First-principles data

Q: What does GGA-PBEsol give for Pt5Au in P4/mmm (remark: without LO-TO splitting)?
A: The highest Γ-point phonon frequency is 190 cm⁻¹.

Q: What does r2SCAN-L give for MgInZr8Ag2 in I4/mmm (on the lattice of MgInZr8Cu2)?
A: The N(E) within ~0.4 eV of E_F is 0.844 states/eV per atom.

Experimentally, unstrained TeO2 (paratellurite, P41212) has a density of 6 g/cm³ (293 K).
Task: estimate the HSE06 hybrid DFT result for tellurium(IV) oxide in Fdd2 (+1% uniaxial strain along [010]).
Answer: lattice parameter a 8.167 Å, unit-cell edge length b 10.44 Å, unit cell dimension c 4.569 Å, crystallographic density D_x 5.442 g/cm^3, ⟨d_NN⟩ 1.871 Å and shortest center-to-vertex distance in the O coordination polyhedron 1.871 Å

Q: What does r2SCANh give for Tl2Na2TiTe4 in C222 (on the lattice of Cs2Na2TiTe4)?
A: The calculated smallest valence-to-conduction band gap at the same k-point is 2.187 eV.

Task: estimate the GGA-PBEsol result for iron dicarbide in Pnnm (on the lattice of FeN2).
Answer: N(E) within ~0.4 eV of E_F 0.787 states/eV per atom, spin polarisation of the electronic states near the Fermi level -33.79 %, highest phonon frequency at q = 0 for the cell used in the calculation 1412 cm⁻¹ and largest on-site spin moment 0.371 Bohr magnetons

Q: What does r2SCAN meta-GGA give for BaSrZn2Ge2 in P-3m1 (remark: doubtful)?
A: The room-temperature resistivity is 86 μΩ·cm.

Task: estimate the HSE06+D3 result for ZrAs2O6F2 in P-3m1 (at 6 GPa).
Answer: calculated smallest valence-to-conduction band gap at the same k-point 5.676 eV

Q: What does PBEsol+D3(BJ) give for KLiGeF6 in P312?
A: The volume is 14 Å^3/atom.

Task: estimate the HSE06 hybrid DFT result for AgAl3 in P4/nmm (remark: doubtful: it includes the strain energy of another functional's geometry).
Answer: E_f 0.0 eV atom⁻¹

Q: What does HISS give for γ-TiCu (remark: without LO-TO splitting)?
A: The highest Γ-point phonon frequency is 331 cm⁻¹.

Q: What does DFT-LDA give for SrPb3S4 in R-3m?
A: The volume is 25 Å^3/atom.

Q: What does DFT-LDA give for ordered Mo0.5W0.5Al2 in Cmmm?
A: The N(E) within ~0.2 eV of E_F is 0.864 states/eV per atom.

Task: estimate the BEEF-vdW result for NiBiIn4 in P4/mmm.
Answer: incompressibility 42 GPa

Q: What does PET-OMAD-S (machine-learned potential) give for Nb3C2 in R-3c?
A: The E_f is -0.6 eV atom⁻¹.

In experiments on unstrained InSe (P63/mmc), a = 4, c = 16.62 Å (powder, X-ray diffraction). In experiments on unstrained InSe (hexagonal, P63/mmc), the density is 5.55 g/cm³.
Task: estimate the HSE06+D3 result for beta-indium(II) selenide in P63/mmc (+2% uniaxial strain along [1-100]).
Answer: lattice parameter a 4.082 Å, unit cell dimension c 17.13 Å, crystallographic density D_x 5.273 g/cm^3, ⟨d_NN⟩ 2.643 Å, shortest center-to-vertex distance in the In coordination polyhedron 2.643 Å and largest In–ligand distance in the first coordination shell 2.791 Å

Q: What does PET-OMAD-S (machine-learned potential) give for Hf4GeC3 in Pm-3m?
A: The polycrystalline transverse sound velocity is 3.111 km/s and the Debye temperature (elastic) is 427.2 K.

Q: What does r2SCAN+rVV10 give for montroydite (HgO) in Pnma (remark: doubtful: it includes the strain energy of another functional's geometry)?
A: The ΔE relative to P3221 is -2.58 meV atom⁻¹.

Q: What does TPSS give for Al3N2As in P3m1?
A: The N(E) within ~0.2 eV of E_F is 0.183 states/eV per atom.

Task: estimate the r2SCAN+D3(BJ) result for B2NP in P-4m2 (+3% biaxial strain in the (110) plane, other dimensions held).
Answer: calculated electronic band gap 1.3 eV

Measurements on unstrained AuMg (Pm-3m) find a volume of 17.31 Å³/atom (diffraction).
Task: estimate the GGA-PBEsol result for CsCl-type AuMg (+0.75% biaxial strain in the (001) plane).
Answer: volume 17 Å^3/atom

Task: estimate the OFR2 result for CsRbNa2Se2 in P4mm.
Answer: average electron effective mass 0.26 m_e

Q: What does r2SCAN meta-GGA give for SrHfIrAl in F-43m?
A: The hole effective mass m_h* harmonically averaged over directions is 0.374 m_e.

Task: estimate the rVV10 result for Mo4SSe5Te2 in Pm.
Answer: hole effective mass m_h* harmonically averaged over directions 1.220 m_e

Task: estimate the SCAN result for Cd2NF in I41/amd (remark: doubtful: it includes the strain energy of another functional's geometry).
Answer: E_f -0.7 eV atom⁻¹

As measured, unstrained TaNO (P21/c) has a volume of 10.76 Å³/atom (diffraction).
Q: What does GGA-PBEsol give for TaNO in I41md (-0.75% biaxial strain in the (001) plane)?
A: The volume is 13 Å^3/atom.

Q: What does r2SCAN meta-GGA give for KMg4Bi3 in R-3m?
A: The wavenumber of the lowest-lying optical phonon at the Brillouin zone centre (negative if imaginary) is 37.72 cm⁻¹.

Q: What does GGA-PBEsol give for Hg3S2Te in Imm2?
A: The incompressibility is 53 GPa.

Task: estimate the SCAN result for ScNiCuAl in F-43m.
Answer: volume 14 Å^3/atom

Task: estimate the PET-OMat-S (machine-learned potential) result for SrPtGe3 in I4mm.
Answer: E_f -0.6 eV atom⁻¹

Q: What does HSE06 hybrid DFT give for SrMg2H6 in P4/mmm (at 8 GPa)?
A: The calculated electronic band gap is 3.7 eV.

Q: What does HSE06 hybrid DFT give for HgCd3S2Te2 in P3m1?
A: The calculated smallest valence-to-conduction band gap at the same k-point is 0.512 eV and the hole effective mass m_h* harmonically averaged over directions is 0.205 m_e.

Task: estimate the PET-OMAD-S (machine-learned potential) result for LaCu in Pnma (remark: doubtful: it relaxed to a cell whose proportions differ from the given one's by over 8%).
Answer: incompressibility 59 GPa